With HSE06+D3(BJ), we obtain for antifluorite sodium selenide a calculated minimum vertical band gap of 3.032 eV.
With LDA, we obtain for Mg₄SiGe (P4/mmm) an aggregate shear-wave velocity VS of 4.142 km s⁻¹ and a θD from elastic constants of 495.3 K.
Calculations on B₂NAs (P4̄m2) (biaxially strained by +1% in the (100) plane) with PBE yield a strain energy of 2.929 meV per atom and a mean in-plane stress (negative in compression) of 4.791 GPa.
Calculations on antiperovskite InSc₃N with r2SCAN yield a frequency of the lowest Γ-point optical mode (negative values denote imaginary frequencies) of 153.4 cm-1, an electron-phonon mass enhancement parameter λ of 0.171 and an electronic mean free path ℓ at 300 K of 9.809 nm.
Calculations on MoVTiC₂ (R3m) with PBEsol yield a density of states within about 0.2 eV of the Fermi energy of 0.410 states/eV per atom, a G_Hill of 141.8 GPa, an isotropic Young's modulus in the Voigt–Reuss–Hill (VRH) scheme of 357.1 GPa, a C11 of 470.8 GPa, a C12 of 104.2 GPa and a C13 of 156.2 GPa.
Calculations on antifluorite lithium telluride (Fm3̄m) with r2SCAN yield a frequency of the lowest Γ-point optical mode (negative values denote imaginary frequencies) of 251.6 cm-1.
With PBE, we obtain for CsCl-type RhIn (Pm-3m) a density of states within about 0.2 eV of the Fermi energy of 0.575 states/eV per atom and a Fermi velocity averaged over the Fermi surface of 3.765 10⁵ m/s.
As measured, CuAl (C2/m) has a volume of 14.03 Å³/atom (diffraction). With r2SCAN, we obtain for CuAl (P6₃/mmc) an atomic volume of 13.2 Å³/atom.
Experimentally, V3Si (Pm-3n) has a C12 of 120.9 GPa (A15, single crystal, 298 K), a C44 of 77.1 GPa (single crystal, 77 K, ultrasonic), a Poisson's ratio of 0.298 and a longitudinal speed of sound of 7.12 km/s (by ultrasound). Calculations on A15 trivanadium silicide (Pm3̄n) with PBEsol yield a density of states within about 0.2 eV of the Fermi energy of 1.511 states/eV per atom, a G_Hill of 41.21 GPa, a C12 of 187.6 GPa, a C44 of 49.37 GPa, a ν (Hill average) of 0.407 and a polycrystalline longitudinal elastic wave velocity vl of 6.644 km s⁻¹.
Experimentally, unstrained LaTe (NaCl type, Fm-3m) has a resistivity of 50 μΩ cm. With r2SCAN, we obtain for rock-salt LaTe (Fm-3m) (-4.5% biaxial strain in the (111) plane, other dimensions held) an electrical resistivity at 300 K of 20.1 μΩ-cm.
With PBE, we obtain for GaAg (P6̄m2) (remark: doubtful) a density of states within about 0.2 eV of the Fermi energy of 0.245 states/eV per atom.
In the lab, HgSe (F-43m) shows a volume of 28.15 Å³/atom (diffraction). Calculations on zinc-blende mercury selenide with r2SCAN yield an atomic volume of 29.7 Å³/atom.